Calculated properties

Calculations on a sheet of TiSnS4 (+1.2% biaxial strain in its plane) with PBEsol yield a CBM depth below vacuum of 6.3 eV.

With PBEsol, we obtain for Pb2ZrTiO6 (No. 123) a ΔH_f of -2.4 eV per atom.

Calculations on L12 Co3Pt (under an applied pressure of 20 GPa) with LDA yield a near-Fermi-level density of states (DOS, window half-width ≈ 0.2 eV) of 1.311 states/eV per atom, a Fermi-surface average of v_F of 3.256 10⁵ m/s, a spin polarisation near the Fermi level of -34.77 % and a max. atomic spin moment m_s of 1.502 Bohr magnetons.

With GFN1-xTB (tight binding), we obtain for W3MoS8 (No. 187) (+2.4% (0001) biaxial strain, out-of-plane dimension fixed) an average electron effective mass of 0.80 m_e.

Calculations on Pb3ZrHf2O9 (No. 65) with LDA (remark: doubtful) yield a m_h* (harmonic average over directions) of 0.506 m_e.

With PBE, we obtain for YInGa2O6 (No. 164) an average electron effective mass of 0.28 m_e.

Calculations on Ti2W2Cu (No. 8) with MACE-MPA-0 (machine-learned potential) yield a bulk modulus B of 148 GPa.

Calculations on cubic CsPbF3 with LDA yield a volume per atom of 21 Å³/atom. Experiment gives CsPbF3 (Pm-3m) a volume of 22.12 Å³/atom (diffraction).

Calculations on Ta2Nb3N5 (No. 187) (-2.25% (0001) biaxial strain) with PET-OMat-S (machine-learned potential) yield a total energy per atom referenced to zero strain of 27.52 meV/atom and a mean in-plane stress σ_∥ (positive = tensile) of -18.20 GPa.

Calculations on ZnSn3S4 (No. 166) with PBE yield a ΔH_f of -0.4 eV per atom.

Calculations on Ga4NPSb2 (No. 160) with PBEsol yield a volume per atom of 22 Å³/atom.

Calculations on Pb3Sc2O5F2 (I4/mmm) with r2SCAN (remark: doubtful: it includes the strain energy of another functional's geometry) yield a ΔH_f of -2.6 eV per atom.

Calculations on TaVN2 (No. 174) (+2% (0001) biaxial strain) with PBE yield a unit-cell parameter a of 5.192 Å, a lattice parameter c of 5.639 Å, a crystal density of 9.836 g cm⁻³, an average nearest-neighbour interatomic distance of 2.020 Å, a minimum distance from V to its nearest neighbors of 1.952 Å and a distance from vanadium to the furthest atom in its first coordination sphere of 2.138 Å.

With PBEsol, we obtain for CdHgSSe (No. 156) (uniaxial strain ε = -1.6% along [0001]) an average lateral strain of 0.518 %.

Calculations on InGa4P5 (No. 119) with revPBE+D3(BJ) yield a ΔH_f of -0.4 eV per atom.

With PBE, we obtain for SnSi9 (No. 119) an average electron effective mass of 0.30 m_e.

With PBE, we obtain for MnFePt2 (No. 47) (uniaxial strain ε = -1.6% along [010]) a unit-cell parameter a of 2.796 Å, a unit-cell parameter b of 3.636 Å, a lattice parameter c of 5.582 Å, a crystal density of 14.66 g cm⁻³, an average nearest-neighbour interatomic distance of 2.680 Å and a minimum distance from Fe to its nearest neighbors of 2.676 Å.

Calculations on PbCaFeBiO6 (No. 216) with MACE-MPA-0 (machine-learned potential) (remark: without LO-TO splitting) yield a highest optical phonon frequency at Γ of 643 cm-1.

Calculations on In2PAs (No. 115) (+2.4% (001) biaxial strain) with PBEsol yield a calculated bandgap of 0.0 eV.

With PBE, we obtain for LaAsTe3 (P21/m) (-1.5% uniaxial strain along [100]) a total energy per atom referenced to zero strain of 2.034 meV/atom and a longitudinal stress in uniaxial tension (+) or compression (−) of -1.410 GPa.

With PBEsol, we obtain for Sr2GaAl2Ge (No. 25) a ΔH_f of -0.4 eV per atom.

With PBE, we obtain for KSc2AgSe4 (No. 10) (remark: doubtful: it includes the strain energy of another functional's geometry) a ΔH_f of -1.4 eV per atom.

Calculations on CoNiGeSi (No. 4) (uniaxial strain ε = -1.2% along [100]) with PET-OMat-S (machine-learned potential) yield a volume per atom of 12 Å³/atom.

With PET-OMat-S (machine-learned potential), we obtain for ReNiPt4Ga2 (No. 166) a ΔH_f of -0.1 eV per atom.

Calculations on HgZn2SeTe2 (P3m1) with revPBE yield a calculated bandgap of 0.0 eV.

Calculations on fluorite-type PtGa2 (Fm-3m) with PBE yield a ΔH_f of -0.6 eV per atom.

Calculations on InAl2BN4 (No. 156) with MACE-MPA-0 (machine-learned potential) yield a volume per atom of 11 Å³/atom.

With MACE-MPA-0 (machine-learned potential), we obtain for anatase IrO2 (I41/amd) an energy relative to the Pa-3 phase of 165.6 meV/atom.

With PBE, we obtain for Ca2ZrTiO6 (No. 123) (remark: doubtful) an average electron effective mass of 0.66 m_e.

With MACE-MPA-0 (machine-learned potential), we obtain for Pb2TiRuO6 (P4/mmm) a ΔH_f of -1.8 eV per atom.

With rev-vdW-DF2, we obtain for WPtS4 (No. 187) (under an applied pressure of 1.5 GPa) a unit-cell parameter a of 3.244 Å, a lattice parameter c of 11.88 Å, a crystal density of 7.777 g cm⁻³, an average nearest-neighbour interatomic distance of 2.427 Å and a mean bond length between the Pt site and its 6 nearest neighbours of 2.424 Å.

Calculations on MgCdGeSiO6 (No. 146) (+3% (0001) biaxial strain) with PET-MAD-S 1.6 (machine-learned potential) yield a total energy per atom referenced to zero strain of 25.80 meV/atom and a mean in-plane stress σ_∥ (positive = tensile) of 13.25 GPa.